Within r2SCAN, Si substituting for P in Al4PAs2Sb (P-42m) (1 in 8) is found to have a lattice constant a of 5.754 Å, a lattice constant c of 5.770 Å, a mean distance from the doped site to its 4 nearest neighbours of 2.451 Å and a change in volume per atom of 0.384 %.
Within PBEsol, Al substituting for Ge (4-fold site) in Ge2Si3C3Sn2 (P3m1) (16.7% Al) is found to have a lattice constant a of 3.567 Å, a lattice constant c of 15.08 Å, a mean distance from the doped site to its 4 nearest neighbours of 2.352 Å and a change in volume per atom of 0.072 %.
C16 NiZr2(101) (slab thickness = 4.1 Å) was studied in PBE, where its density of states within about 0.2 eV of the Fermi level equals 1.271 states/eV per atom.
Within revTPSS, a neutral vacant N site (next to 5 Ta) in N2NbTa (Pm, no. 6) (pure-element reservoirs, 24-atom supercell) (remark: doubtful: it includes the strain energy of another functional's geometry) is found to have a formation energy of 3.42 eV.
Ta substituting for Ti in TiSe2O6 (P21/c) (1 in 4) was studied in PET-OMat-S (machine-learned potential), where its substitution energy equals -0.13 eV.
Pb3SeSn2Te4 (I4mm, no. 107) was studied in PBEsol, where its lattice constant a equals 4.469 Å, its lattice constant c equals 31.57 Å, its density equals 7.629 g/cm³, its mean distance to the nearest neighbour equals 3.107 Å and its shortest distance between two atoms equals 2.982 Å.
As measured, SrTiO3 (I4/mcm) has a volume of 11.84 Å³/atom (diffraction). tetragonal SrTiO3 (I4/mcm) was studied in rigid-ion Morse (force field) (remark: doubtful), where its volume equals 12.1 Å³/atom.
Neutral antisite Al on the Sb sublattice in aluminum antimonide (AlSb) (F-43m, no. 216) (supercell of 32 atoms, under aluminum-rich conditions) was studied in PBEsol (remark: doubtful), where its formation energy equals 2.06 eV.
Within MACE-MPA-0 (machine-learned potential), GeSi3O8 (C2) is found to have a volume of 15.7 Å³/atom.
The (010) surface of Pb5SSe2Te2 (R3m) (8.8 Å film) was studied in LDA (remark: doubtful: it includes the strain energy of another functional's geometry), where its surface energy equals 0.41 J/m2.
Within PBE, a neutral vacant W site in epsilon-ditungsten carbide (supercell of 27 atoms, under tungsten-rich conditions) is found to have a formation energy of 1.58 eV.
Within PBE, C11b Al2Fe(100) (slab thickness = 5.9 Å) (remark: doubtful) is found to have a work function of 4.16 eV.
Within rev-vdW-DF2, the (001) face of clinocervantite (antimony tetroxide) (slab thickness = 14.3 Å) (remark: doubtful: it includes the strain energy of another functional's geometry) is found to have a surface energy of 1.69 J/m2.
Within SevenNet-0 (machine-learned potential), chalcopyrite magnesium silicon arsenide (I-42d, no. 122) is found to have a highest zone-centre vibration of the computed cell of 354.8 cm⁻¹.
When Bi2O2Se (I4/mmm) is measured, the ionisation energy is 5.1 eV (n-type, valence band level). Within PBEsol, the (101) face of bismuth oxyselenide (Bi2O2Se) (I4/mmm, no. 139) (slab thickness = 11.1 Å) is found to have an ionization energy of 4.63 eV.
Within revPBE, O substituting for N (next to 1 Ge and 2 Si) in Ge3Si3N8 (P-6) (1 in 24) (remark: doubtful: it includes the strain energy of another functional's geometry) is found to have a substitution energy of 0.06 eV.
MnCdV2O7 (C2) was studied in LDA (remark: not the ground state), where its volume equals 12.3 Å³/atom.
Within PBEsol, tetragonal Ba122(101) (I4/mmm, no. 139) (slab thickness = 7.5 Å) (remark: doubtful) is found to have a mean distance to the nearest neighbour of 2.460 Å, a distance between the film's outermost nuclei of 5.564 Å and a shortest distance between two atoms of 2.226 Å.
Within PBE, CGe2Si2Sn (Imm2, no. 44) is found to have a formation energy of 0.38 eV/atom.
A two-dimensional crystal of Cl3IN4Zr4 was studied in PBEsol, where its mean electron effective mass equals 0.31 m_e.
Within PBE, a neutral vacant S site (site 3 of 4) in S4Se2W3 (Cm, no. 8) (cell size N_atoms = 27) is found to have a calculated widest gap near the Fermi level of 0.646 eV and a calculated gap between filled and empty levels of 0.646 eV.
Cl3Cs2F3Pt (Fmm2, no. 42) was studied in r2SCAN (remark: doubtful: two programs disagree under PBEsol), where its lattice constant a equals 9.217 Å.
AlInSb2(11-20) (P3m1, no. 156) (slab thickness = 4.5 Å) was studied in LDA, where its calculated smallest direct gap equals 1.476 eV.
Within PBE+rVV10L, a two-dimensional crystal of alpha-titanium nitride iodide (1 monolayer) (remark: doubtful: it includes the strain energy of another functional's geometry) is found to have a formation energy of -1.31 eV/atom.